crystal, space group, system, method, remark, result, experiment
AgSn2, "Fm-3m, #225", -, DFT (PBEsol), without LO-TO splitting, highest-frequency Γ mode without LO–TO splitting 120 1/cm, -
MgF2, "P6_3/mmc, #194", -, PBEsol+D3(BJ), -, volume per atom 13 Å^3/atom, MgF2 (P42/mnm): volume 10.88 Å³/atom (diffraction)
NiFe, P4mm, started as P4mm, DFT (PBE), -, average DOS within approximately ±0.2 eV of the Fermi level 0.766 states/eV per atom; spin polarization near E_F -46.55 %; largest local spin magnetic moment μ_spin 2.656 Bohr magnetons, "Fe0.5Ni0.5 (alloy, Fm-3m): ordered moment 2.6 μB (for Fe, neutron diffraction and magnetometry)"
YHg, "Fm-3m, #225", -, PET-OMat-S (machine-learned potential), -, relative energy E_rel vs. the CsCl-type polymorph 249.9 meV atom⁻¹, -
trigonal Te, "P3_121, #152", "+2% (0001) biaxial strain, out-of-plane dimension fixed", PET-MAD-S 1.6+D3(BJ) (machine-learned potential), -, lowest zone-center optical phonon frequency (negative if imaginary) 84.77 1/cm, -
GaBP2, I212121, -, PET-OMat-S (machine-learned potential), -, volume per atom 16 Å^3/atom, -
K2NaGaAs2, "Ibam, #72", -2% isotropic strain within the (001) plane, SCAN, doubtful, harmonic mean of the directional hole effective masses 0.478 m_e, -
MgZn6O7, "R3m, #160", -, SevenNet-0+D3(BJ) (machine-learned potential), -, shear modulus (VRH average) 36.31 GPa; Young's modulus E in the Hill approximation 99.86 GPa; elastic tensor component C11 201.4 GPa; elastic tensor component C12 107.7 GPa; elastic tensor component C13 91.99 GPa; elastic tensor component C33 214.9 GPa, -